RhPoBr (C2/m), nanosheet, layer count 2 / HSE06+D3 / VBM depth below vacuum 5.48 eV
Sc4ZrRh5 (P4/mmm) / GGA-PBEsol (remark: doubtful) / mean density of states in a window of roughly ±0.2 eV centred on E_F 0.484 states/eV per atom
Hf2TaS4Se2 (P3m1), Fe-for-Ta substitution (Fe_Ta), on 1 of 4 sublattice sites / rVV10 / mean density of states in a window of roughly ±0.4 eV centred on E_F 0.238 states/eV per atom
BaCaZnIn intermetallic (F-43m), (110) face, slab thickness = 5.5 Å / BEEF-vdW / vacuum work function 2.77 eV
MgCdZnS3 (magnesium cadmium zinc sulfide) (C2) / HSE06 hybrid DFT / calculated largest E_g near the Fermi energy 3.084 eV / calculated energy separation between the highest filled and lowest empty states 3.084 eV
B2 CoGa, Zr-for-Ga substitution (Zr_Ga), on 1 of 16 sublattice sites / GGA-PBEsol / mean density of states in a window of roughly ±0.4 eV centred on E_F 0.609 states/eV per atom / spin polarization ratio near the Fermi energy 6.17 % / net magnetic moment of the simulation cell (spin only) 1.717 Bohr magnetons / largest single-site spin moment (m_max) 0.121 Bohr magnetons
Sc3Ru2Ni intermetallic (P4/mmm) / vdW-DF2 / volume 17.3 Å^3/atom
ZnInF6 (zinc indium fluoride) (R-3), (11-20) face, slab thickness = 7.9 Å / DFT-LDA / vacuum work function 10.21 eV
In7P3As4 (R3), Sn-for-As substitution (Sn_As) (site 2 of 2), on 1 of 8 sublattice sites / TM (remark: doubtful: it includes the strain energy of another functional's geometry) / substitutional energy 1.53 eV
Lu8C3N (R-3m) / HSE06 hybrid DFT / mean density of states in a window of roughly ±0.4 eV centred on E_F 0.332 states/eV per atom
MgCd2ZnSe4 (P3m1), (11-20) surface, 10.5 Å film / r²SCAN+D3(BJ) / VBM depth below vacuum 6.11 eV
MgHg2Zn3Te6 (magnesium mercury zinc telluride) (P3m1), neutral Te vacancy (V_Te) (site 5 of 6), 48-atom simulation cell, with respect to the elemental phases / HSE06 hybrid DFT (remark: doubtful: it includes the strain energy of another functional's geometry) / E_form 2.20 eV
BaCaPt2Ga2 intermetallic (P-3m1), (11-20) face, slab thickness = 4.4 Å / r2SCAN meta-GGA / surface energy 0.76 J m-2
La6As2SbBi2P (C2/m) / GGA-PBEsol / volume 31.1 Å^3/atom
MgCoNi2C (P4/mmm), neutral Ni vacancy, 30-atom cell, from the pure elements / GGA-PBEsol / E_form 0.85 eV
Pd3Ni3Ag2Sn4 intermetallic (P2/m), neutral Sn vacancy (V_Sn) (site 2 of 2), 24-atom simulation cell, with respect to the elemental phases / r²SCAN+rVV10 (remark: doubtful: it includes the strain energy of another functional's geometry) / E_form 2.18 eV
V3Cr intermetallic (C2/m) / r2SCAN meta-GGA / polycrystalline Poisson's ratio ν (Hill average) 0.388 / aggregate compressional wave velocity V_P 6.461 km/s / aggregate shear-wave velocity V_S 2.767 km/s / elastic Debye temperature θ_D 398.9 K
Ti2MnIn intermetallic (P4/mmm) / GGA-PBEsol / mean density of states in a window of roughly ±0.2 eV centred on E_F 0.510 states/eV per atom / mean magnitude of the group velocity on the Fermi surface 2.618 10⁵ m/s / Hill shear modulus 53.27 GPa / aggregate Young's modulus Y (VRH) 141.0 GPa / second-order elastic constant C11 269.0 GPa / second-order elastic constant C12 65.74 GPa
zinc-blende MgTe / HSE06 hybrid DFT / calculated largest E_g near the Fermi energy 3.304 eV / calculated energy separation between the highest filled and lowest empty states 3.304 eV; vs measured: band gap = 3.67 eV (2 K)
RbGaSbH (P3m1), (11-20) face, slab thickness = 10.9 Å / GGA-PBEsol / CBM depth below vacuum 2.68 eV
Ba2AuP (barium gold phosphide) (R3m), (11-20) face, slab thickness = 4.6 Å / HSE06 hybrid DFT / calculated E_g^dir 1.721 eV
Nb3WMo8 (Immm), (001) surface, 4.7 Å film / r2SCAN meta-GGA / ⟨d_NN⟩ 2.579 Å / extent of the slab's atomic coordinates along the surface normal 3.036 Å / shortest interatomic distance d_min 2.470 Å
NiWO4 (nickel tungsten oxide) (P2_1/c), (010) face, slab thickness = 9.3 Å / HSE06 hybrid DFT / calculated energy gap 3.26 eV; vs measured: NiWO4 (P2/c): optical gap = 3.0 eV (from a Tauc plot that assumes an indirect gap, at room temperature, by optical absorption, on a platelet of compacted powder)
Ni2AgSi (nickel silver silicide) (P4/mmm), (110) face, slab thickness = 5.8 Å / r2SCAN meta-GGA / surface energy 1.44 J m-2